First-principles data

CoNi2Cu in R3m
functional: PET-OMat-S (machine-learned potential)
remark: without LO-TO splitting
maximum zone-center phonon frequency (no LO-TO splitting): 293 cm^-1

B2 IrAl in Pm-3m, uniaxial strain ∥ [111]: -2%
functional: LDA
ΔE vs. the undeformed cell: 6.456 meV atom⁻¹
σ (uniaxial, tension positive): -7.987 GPa

NbVO5 in Cm, (001)-plane biaxial strain: -1.2%
functional: r²SCAN
me*: 1.68 m_0

Sn3Se4Te2 in P-3m1
functional: PBE+D3(BJ)
remark: doubtful: the k-mesh, or the interpolation on it, may be too coarse
DOS within ~0.2 eV of EF: 0.263 states/eV per atom

half-Heusler ZrCoBi, (110)-plane biaxial strain: +1.5%
functional: GGA-PBE
ΔE vs. the undeformed cell: 5.653 meV atom⁻¹
mean in-plane stress (negative in compression): 3.025 GPa

ordered Ga0.75Al0.25Sb in Amm2, uniaxial strain ∥ [010]: +1%
functional: PBE0@PBE
calculated energy gap: 1.56 eV

ordered In0.25Ga0.25Al0.5N in Pmm2
functional: LDA
formation enthalpy: -1.10 eV atom⁻¹

TiNbAl4 in Amm2
functional: r²SCAN
ρ_calc: 4.348 g/cm^3
mean nearest-neighbour (NN) spacing: 2.713 Å
unit-cell parameter a: 3.964 Å
cell parameter along the b axis: 3.916 Å
lattice parameter c: 12.24 Å
average Nb-site bond length (12 nearest neighbors): 2.842 Å

Tl4V2O7 in P-3m1
functional: GGA-PBE
volume per atom: 19.5 Å³ per atom
measured: volume = 18.17 Å³/atom (293 K, diffraction)

Cs2TiWI6 in P-3m1
functional: PET-MAD-S 1.6 (machine-learned potential)
softest optical mode frequency at q = 0 (negative if unstable): -199.0 cm^-1

SnWO5 in I4mm
functional: HSE06@PBE
calculated energy gap: 3.88 eV

MgFeSn2H6 in Amm2
functional: GGA-PBE
DOS within ~0.2 eV of EF: 0.251 states/eV per atom
degree of spin polarisation around EF: -32.53 %
largest atomic spin magnetic moment: 1.619 Bohr magnetons

ordered Hf0.5Ti0.5O2 in P-42_1m, (110)-plane biaxial strain: -1.6%
functional: GGA-PBE
out-of-plane strain ε⊥ for the (110) orientation: 0.573 %

LaCrGe3 in P6_3/mmc, uniaxial strain ∥ [11-20]: -1.5%
functional: GGA-PBE
DOS within ~0.2 eV of EF: 0.391 states/eV per atom
degree of spin polarisation around EF: -45.15 %
largest atomic spin magnetic moment: 1.559 Bohr magnetons
ΔE vs. the undeformed cell: 2.604 meV atom⁻¹
σ (uniaxial, tension positive): -2.755 GPa
measured: unstrained LaCrGe3 (hexagonal BaNiO3-type, P63/mmc): ordered moment = 1.25 μB (for Cr)

HgMg2Te3 in P3m1
functional: mBJ
hole conductivity effective mass (directional harmonic mean): 0.272 m_0

SrGeMoO6 in P312
functional: GGA-PBE
unit-cell parameter a: 5.151 Å
lattice parameter c: 5.405 Å
ρ_calc: 4.709 g/cm^3
mean nearest-neighbour (NN) spacing: 1.996 Å
shortest Mo–X distance (X in the first shell): 1.931 Å
longest Mo–neighbour distance in the first coordination sphere: 1.931 Å

RuCo in Cm, uniaxial strain ∥ [001]: -1.5%
functional: PET-OMat-S (machine-learned potential)
volume per atom: 12.2 Å³ per atom

alpha-Ta2C, (0001)-plane biaxial strain: +1%
functional: SevenNet-0 (machine-learned potential)
volume per atom: 14.2 Å³ per atom
measured: unstrained Ta2C (P-3m1): volume = 13.77 Å³/atom (293 K, diffraction)

InB5N6 in P-62m
functional: PET-OMAD-S+D3(BJ) (machine-learned potential)
softest optical mode frequency at q = 0 (negative if unstable): -177.7 cm^-1

MnVAsSb in P3m1, at 6 GPa
functional: GGA-PBE
net magnetic moment μ: 0.78 μ_B/atom

Ti3HfCN3 in Amm2, (100)-plane biaxial strain: +1.5%
functional: r²SCAN
DOS within ~0.2 eV of EF: 0.369 states/eV per atom

rock salt NdS
functional: PBE+U
net magnetic moment μ: 1.59 μ_B/atom

AgBiPCl in Pmn2_1, uniaxial strain ∥ [100]: +1.5%
functional: PBE+D3(BJ)
longest Bi–neighbour distance in the first coordination sphere: 3.206 Å
average Poisson strain: -0.495 %

Ca2TiNbO6 in P4/mmm
functional: SevenNet-0 (machine-learned potential)
remark: without LO-TO splitting
maximum zone-center phonon frequency (no LO-TO splitting): 632 cm^-1